Computed values

tetragonal PdMnHf$_2$ (P4/mmm); r²SCAN; plasma frequency 4.74 eV; v$_F$,rms 5.26 ×10⁵ m/s; figure of merit ρ$_{0λ}$ 11.9 ×10⁻¹⁶ Ω m²; smallest principal plasma frequency 4.44 eV; maximum plasma frequency 5.28 eV; ρλ product along the best axis 8.53 ×10⁻¹⁶ Ω m²
L10 AuAg; r²SCAN; plasma frequency 8.83 eV; v$_F$,rms 14.0 ×10⁵ m/s; figure of merit ρ$_{0λ}$ 9.13 ×10⁻¹⁶ Ω m²; smallest principal plasma frequency 8.37 eV; maximum plasma frequency 9.05 eV; ρλ product along the best axis 8.63 ×10⁻¹⁶ Ω m²; vs measured: Au0.5Ag0.5 (alloy, Fm-3m): plasma energy 9.02 eV (film, Drude term of a Drude plus two-critical-point model)
rhombohedral Zn$_9$YCa$_2$ (R-3m); r²SCAN; plasma frequency 4.74 eV; v$_F$,rms 6.17 ×10⁵ m/s; figure of merit ρ$_{0λ}$ 14.5 ×10⁻¹⁶ Ω m²; smallest principal plasma frequency 4.50 eV; maximum plasma frequency 4.86 eV; ρλ product along the best axis 14.3 ×10⁻¹⁶ Ω m²
hexagonal PdSmAs (P6$_3$mc); r²SCAN; plasma frequency 1.59 eV; v$_F$,rms 2.86 ×10⁵ m/s; figure of merit ρ$_{0λ}$ 74.4 ×10⁻¹⁶ Ω m²; smallest principal plasma frequency 1.10 eV; maximum plasma frequency 1.78 eV; ρλ product along the best axis 62.0 ×10⁻¹⁶ Ω m²
monoclinic ZnAuSr (C2/m); r²SCAN; plasma frequency 4.36 eV; v$_F$,rms 5.89 ×10⁵ m/s; figure of merit ρ$_{0λ}$ 17.0 ×10⁻¹⁶ Ω m²; smallest principal plasma frequency 3.12 eV; maximum plasma frequency 5.42 eV; ρλ product along the best axis 12.3 ×10⁻¹⁶ Ω m²
tetragonal CrWTi (I4mm); r²SCAN; plasma frequency 5.47 eV; v$_F$,rms 4.15 ×10⁵ m/s; figure of merit ρ$_{0λ}$ 7.46 ×10⁻¹⁶ Ω m²; smallest principal plasma frequency 3.70 eV; maximum plasma frequency 6.16 eV; ρλ product along the best axis 5.88 ×10⁻¹⁶ Ω m²
tetragonal IrRhCeGe$_2$ (P4/nmm); r²SCAN; plasma frequency 2.90 eV; v$_F$,rms 3.05 ×10⁵ m/s; figure of merit ρ$_{0λ}$ 19.6 ×10⁻¹⁶ Ω m²; smallest principal plasma frequency 1.60 eV; maximum plasma frequency 3.36 eV; ρλ product along the best axis 14.7 ×10⁻¹⁶ Ω m²
monoclinic CuMg$_3$Sr (P2$_1$/m); r²SCAN; plasma frequency 4.28 eV; v$_F$,rms 5.83 ×10⁵ m/s; figure of merit ρ$_{0λ}$ 17.3 ×10⁻¹⁶ Ω m²; smallest principal plasma frequency 3.90 eV; maximum plasma frequency 4.88 eV; ρλ product along the best axis 14.1 ×10⁻¹⁶ Ω m²
Y6Pt2S (P21/c); r²SCAN; plasma frequency 1.71 eV; v$_F$,rms 1.87 ×10⁵ m/s; figure of merit ρ$_{0λ}$ 34.6 ×10⁻¹⁶ Ω m²; smallest principal plasma frequency 1.54 eV; maximum plasma frequency 1.79 eV; ρλ product along the best axis 31.6 ×10⁻¹⁶ Ω m²
orthorhombic Pd$_5$Mg$_2$As (Pbam); r²SCAN; plasma frequency 3.50 eV; v$_F$,rms 4.29 ×10⁵ m/s; figure of merit ρ$_{0λ}$ 18.9 ×10⁻¹⁶ Ω m²; smallest principal plasma frequency 3.06 eV; maximum plasma frequency 3.79 eV; ρλ product along the best axis 16.1 ×10⁻¹⁶ Ω m²
tetragonal Ir$_3$RhLa$_2$Si$_4$ (P-4m2); r²SCAN; plasma frequency 4.07 eV; v$_F$,rms 5.87 ×10⁵ m/s; figure of merit ρ$_{0λ}$ 18.6 ×10⁻¹⁶ Ω m²; smallest principal plasma frequency 3.28 eV; maximum plasma frequency 5.30 eV; ρλ product along the best axis 11.7 ×10⁻¹⁶ Ω m²
Sr3PdIn3Ge2 (P-62m); r²SCAN; plasma frequency 3.09 eV; v$_F$,rms 4.93 ×10⁵ m/s; figure of merit ρ$_{0λ}$ 27.7 ×10⁻¹⁶ Ω m²; smallest principal plasma frequency 2.80 eV; maximum plasma frequency 3.22 eV; ρλ product along the best axis 26.8 ×10⁻¹⁶ Ω m²